Simulation summary

RbPSe3 (Immm)
functional: LDA
remark: doubtful
hole conductivity effective mass (directional harmonic mean): 0.628 m0

Kr (P6<sub>3</sub>/mmc), at 2 GPa
functional: HSE06+D3
lowest zone-centre optic mode frequency (negative when imaginary): 33.51 cm⁻¹

Bi<sub>2</sub>O<sub>2</sub>Te (I4/mmm), biaxial ε<sub>∥</sub> = -1.6%, (001) plane
functional: HSE06
lowest zone-centre optic mode frequency (negative when imaginary): 40.82 cm⁻¹

HfCaNa2Te4 (P2/m, No. 10), at 6 GPa
functional: r2SCAN
volume per atom: 26.6 Å³/atom

Ca<sub>3</sub>SrNb<sub>2</sub>O<sub>9</sub> (P-3m1)
functional: r2SCAN
remark: doubtful
hole conductivity effective mass (directional harmonic mean): 1.897 m0

ScZrCu<sub>6</sub> (P4/mmm)
functional: PBEsol
bulk modulus B<sub>0</sub>: 125 GPa

HBr phase III (Cmc2<sub>1</sub>), at 1.5 GPa
functional: HSE06+D3
d<sub>max</sub> from H to its first coordination shell: 1.445 Å
change in cell volume: -19.09 %

HfRuTi<sub>2</sub>N<sub>2</sub> (Pm)
functional: WC
electronic density of states near the Fermi level (within about 0.2 eV): 0.533 states/eV per atom

AuSnBi (F-43m)
functional: HSE06
mean Fermi velocity ⟨v<sub>F</sub>⟩: 7.936 10⁵ m/s
Hill-averaged shear modulus G<sub>H</sub>: 5.82 GPa
Young's modulus (Voigt–Reuss–Hill average): 17.00 GPa
c<sub>11</sub>: 98.42 GPa
c<sub>12</sub>: 56.23 GPa
c<sub>44</sub>: 1.46 GPa

rock-salt SrO
functional: AM05
volume per atom: 16.9 Å³/atom
experimental value: volume = 14.99 Å³/atom (diffraction)

SrSn<sub>4</sub>Se<sub>5</sub> (Immm), -2% [010] uniaxial strain
functional: rev-vdW-DF2
computed minimum direct energy gap: 0.208 eV

LaYCu<sub>2</sub>O<sub>4</sub> (P-3m1)
functional: r²SCAN+D3(BJ)
remark: doubtful
hole conductivity effective mass (directional harmonic mean): 2.994 m0